ZrN in P6$_3$/mmc, uniaxial strain ε = +1% along [0001]; DFT (PBEsol); electronic density of states near the Fermi level (within about 0.2 eV) 0.399 states/eV per atom; average electron speed at the Fermi level 4.525 10⁵ m/s; E(ε) − E(0) 2.082 meV/atom; uniaxial stress σ (positive in tension) 5.105 GPa
GdPd$_3$ in Pm$\bar{3}$m, under biaxial strain of +1.6% in the (110) plane, other dimensions fixed; DFT (PBEsol) (remark: doubtful); electronic density of states near the Fermi level (within about 0.2 eV) 0.439 states/eV per atom; near-E$_F$ spin polarization -2.68 %
B$_2$CS in R3m; DFT (PBEsol); elastic constant C$_{13}$ 87.96 GPa; elastic constant C$_{33}$ 117.4 GPa; elastic constant C$_{44}$ 157.6 GPa
Al$_2$Cu in P$\bar{3}$m1, uniaxial strain ε = +0.5% along [1$\bar{1}$00]; EAM (force field) (remark: doubtful: it relaxed to a cell whose proportions differ from the given one's by over 8%); E(ε) − E(0) 0.126 meV/atom; uniaxial stress σ (positive in tension) 0.591 GPa
CsPbSnI$_5$ in Fmmm, uniaxial strain ε = -0.5% along [010]; DFT (PBE); calculated bandgap 1.76 eV
Hf2TiO6 in P-3m1; DFT (PBEsol); volume 10.1 Å^3/atom
NiSi$_2$ in Fm$\bar{3}$m; DFT (PBEsol) (remark: without LO-TO splitting); maximum zone-center phonon frequency (no LO-TO splitting) 330 1/cm
CsBiF4 in R-3m, at 3 GPa; DFT-LDA; volume 17.6 Å^3/atom
CoAgAl$_2$ in P4/mmm, biaxial ε$_∥$ = -3%, (001) plane; DFT (PBEsol) (remark: without LO-TO splitting); maximum zone-center phonon frequency (no LO-TO splitting) 338 1/cm
VS2, sheet; MS2; ionisation energy 6.22 eV
Ta$_2$O$_5$ in Cmmm, uniaxial strain ε = +1.6% along [100]; DFT (PBE); calculated direct band gap 2.779 eV; vs experiment: unstrained Ta2O5 (Amm2): band gap 4.0 eV (powder, diffuse reflectance)
CsInCl$_3$ in P6$_3$/mmc; DFT (r2SCAN) (remark: doubtful: it includes the strain energy of another functional's geometry); formation enthalpy -1.54 eV atom⁻¹